Simulation summary

We ran PBE+D3(BJ) on Mo3WSe8 [Pmm2] and found that its mean atomic volume is 19.7 Å³/atom.

When Cu3TaSe4 [P-43m] is calculated with PBE, the mean atomic volume is 23.7 Å³/atom.

When CuAl [R-3m] is calculated with EAM (force field), the mean atomic volume is 13.0 Å³/atom. When CuAl (C2/m) is measured, the volume is 14.03 Å³/atom (diffraction).

We ran GFN1-xTB (tight binding) on SiC (carborundum) [C2] and found that its mean atomic volume is 11.5 Å³/atom. As measured, SiC (27-layer polytype, R3m) has a volume of 10.34 Å³/atom (diffraction).

We ran LDA on Cd3Br2Cl4 [P-1] and found that its mean atomic volume is 23.6 Å³/atom.

We ran PBE on antiperovskite ZnFe3C and found that its mean atomic volume is 10.7 Å³/atom.

When InAlN2 [I-42d] is calculated with PBEsol, the mean atomic volume is 12.7 Å³/atom.

We ran AM05 on AlGa3Sc2N6 [Cm] and found that its mean atomic volume is 12.3 Å³/atom.

When TiTa2NbO8 [Imm2] is calculated with MACE-MPA-0 (machine-learned potential), the mean atomic volume is 11.8 Å³/atom.

We ran PBEsol on WMo2Hf3C3N3 [P31m] and found that its mean atomic volume is 11.0 Å³/atom.

When TiSiC2 [P63mc] is calculated with PBEsol, the mean atomic volume is 11.6 Å³/atom.

When TiZrHf6N8 [Cm] is calculated with SevenNet-l3i5 (machine-learned potential), the mean atomic volume is 11.6 Å³/atom.

When Zn4TeS2Se [Pm] is calculated with LDA, the mean atomic volume is 21.2 Å³/atom.

We ran optB88-vdW on rhombohedral barium metatitanate and found that its mean atomic volume is 13.2 Å³/atom. In the lab, it shows a volume of 12.85 Å³/atom (diffraction).

When AlNb [Cmmm] is calculated with PET-OMat-S (machine-learned potential), the mean atomic volume is 17.0 Å³/atom.

We ran PET-OMat-S (machine-learned potential) on CaN2 (calcium pernitride) [I4/mmm] and found that its mean atomic volume is 13.0 Å³/atom.